Simulation summary

tetragonal ZrNi₄As₂ (P4₂/mnm) was studied in r2SCAN, where its bulk modulus equals 187 GPa.
cubic Mn₁₅Ni₁₆Ru (Fm-3m) was studied in r2SCAN, where its bulk modulus equals 156 GPa.
Within r²SCAN+rVV10, orthorhombic SrMg₅Si₂ (Immm) is found to have a bulk modulus of 48 GPa.
Within r²SCAN+rVV10, tetragonal Ca₅Ge₂Bi (I4/mcm) is found to have a bulk modulus of 42 GPa.
NbPd2Te3 (P21/m) was studied in r²SCAN+rVV10, where its bulk modulus equals 38 GPa.
Mg2Cu3Ge (P63/mmc) was studied in r2SCAN, where its bulk modulus equals 104 GPa.
monoclinic Ba₃Cu₄Sb₄ (C2/m) was studied in r2SCAN, where its bulk modulus equals 51 GPa.
Within r2SCAN, hexagonal CaNi₆Ge₄ (P-6m2) is found to have a bulk modulus of 152 GPa.
tetragonal BaPtIn₆ (P4/mmm) was studied in r2SCAN, where its bulk modulus equals 58 GPa.
Experimentally, GaSb (zincblende, F-43m) has a bulk modulus of 57 GPa. tetragonal GaSb (I4/mmm) was studied in r²SCAN+rVV10, where its bulk modulus equals 64 GPa.
1T-ZrSe₂ (P-3m1) was studied in r²SCAN+rVV10, where its bulk modulus equals 34 GPa.
Experiment gives ZrB2 (P6/mmm) a bulk modulus of 240.1 GPa (single crystal, 300 K, rectangular parallelepiped resonance). Within LDA, AlB2-type ZrB₂ is found to have a bulk modulus of 262 GPa.
hexagonal Zr₂N₂Se (P6₃/mmc) was studied in r2SCAN, where its bulk modulus equals 160 GPa.
orthorhombic Zr₃CAs (Cmcm) was studied in r2SCAN, where its bulk modulus equals 158 GPa.
monoclinic Ca₇AgV₈O₁₆ (C2) was studied in r2SCAN, where its bulk modulus equals 153 GPa.
rhombohedral Lu₃ScS₆ (R3) was studied in r2SCAN, where its bulk modulus equals 83 GPa.